First-principles data

[mBJ] X2-yttrium oxyorthosilicate, Pb replacing Y (6-fold site), substitution level 1/8: calculated max. energy gap near E_F = 4.138 eV, calculated energy separation between the highest filled and lowest empty states = 0.686 eV; vs observed: undoped Y2SiO5 (C2/c): optical gap 6.69 eV (8 K)
[HSE06 hybrid DFT] LiZrPdAl (F4̄3m, no. 216), Y replacing Zr, substitution level 1/8: calculated max. energy gap near E_F = 0.981 eV, calculated energy separation between the highest filled and lowest empty states = 0.000 eV
[HSE06 hybrid DFT] MgCdZn₂O₄ (R3m, no. 160), Bi replacing Cd, substitution level 1/4 (remark: doubtful: the moment doesn't fit the electron count, so bands are partly filled on this k-mesh): calculated max. energy gap near E_F = 2.254 eV, calculated energy separation between the highest filled and lowest empty states = 0.000 eV, M_tot per cell = 0.750 Bohr magnetons, largest on-site spin moment = 0.085 Bohr magnetons
[DD-RSH-CAM] Mg2GeO4 (Fd-3m): calculated max. energy gap near E_F = 7.366 eV, calculated energy separation between the highest filled and lowest empty states = 7.366 eV; vs observed: Mg2GeO4 (spinel, Fd-3m): optical gap 5.1 eV (film, spectroscopic ellipsometry)
[DFT (PBEsol)] Ag2TlBiCl6 (R3), neutral Ag vacancy (site 1 of 2), 30-atom cell: calculated max. energy gap near E_F = 2.400 eV, calculated energy separation between the highest filled and lowest empty states = 0.000 eV
[DFT-LDA] Ga₅Al₃P₆As₂ (Cm, no. 8), Si replacing P (site 4 of 6), substitution level 1/12: calculated max. energy gap near E_F = 1.118 eV, calculated energy separation between the highest filled and lowest empty states = 0.000 eV
[GFN1-xTB (tight binding)] Ge₃Si (R3m, no. 160): calculated max. energy gap near E_F = 0.204 eV, calculated energy separation between the highest filled and lowest empty states = 0.204 eV
[r2SCAN+D3(BJ)] Ca₆Sn₂O (Fm3̄m, no. 225): calculated max. energy gap near E_F = 0.428 eV, calculated energy separation between the highest filled and lowest empty states = 0.428 eV
[M11] SnGe₃O₈ (C2/m, no. 12), neutral O vacancy defect (site 2 of 3), 36-site supercell: calculated max. energy gap near E_F = 8.112 eV, calculated energy separation between the highest filled and lowest empty states = 8.112 eV
[DD-RSH-CAM] wolframite-type magnesium molybdate (P2/c, no. 13), Pb replacing Mg, substitution level 1/4: calculated max. energy gap near E_F = 3.251 eV, calculated energy separation between the highest filled and lowest empty states = 3.251 eV; vs observed: undoped MgMoO4 (C2/m): band gap 4.97 eV (single crystal, optical absorption edge)
[HSE06 hybrid DFT] HgIn₂PbCl₄ (C2/m, no. 12), Cd replacing In, substitution level 1/6 (remark: doubtful: it relaxed to a cell whose proportions differ from the given one's by over 8%): calculated max. energy gap near E_F = 1.292 eV, calculated energy separation between the highest filled and lowest empty states = 0.000 eV
[B3PW91] GaBiO₄ (Cmmm, no. 65): calculated max. energy gap near E_F = 1.746 eV
[r2SCAN meta-GGA] CdZn₃O₄ (R3̄m, no. 166), Al replacing Zn (site 2 of 2), dopant: Al, 8.33%: calculated max. energy gap near E_F = 0.786 eV, calculated energy separation between the highest filled and lowest empty states = 0.000 eV; vs observed: CdZn3O4 (alloy, P63mc): band gap 2.46 eV (film, near-band-edge luminescence)
[rev-vdW-DF2] Te₄O₉ (R3̄, no. 148), Cd replacing Te (6-fold site), substitution level 1/8: calculated max. energy gap near E_F = 1.695 eV, calculated energy separation between the highest filled and lowest empty states = 0.000 eV
[HSEsol] Cd₄Al₁₅GeAs₁₆S₄ (R3m, no. 160) (remark: doubtful): calculated max. energy gap near E_F = 1.082 eV, largest on-site spin moment = 0.026 Bohr magnetons
[revPBE0] La₃CuO₆ (Cmc2₁, no. 36): calculated max. energy gap near E_F = 3.031 eV, calculated energy separation between the highest filled and lowest empty states = 2.935 eV, largest on-site spin moment = 0.949 Bohr magnetons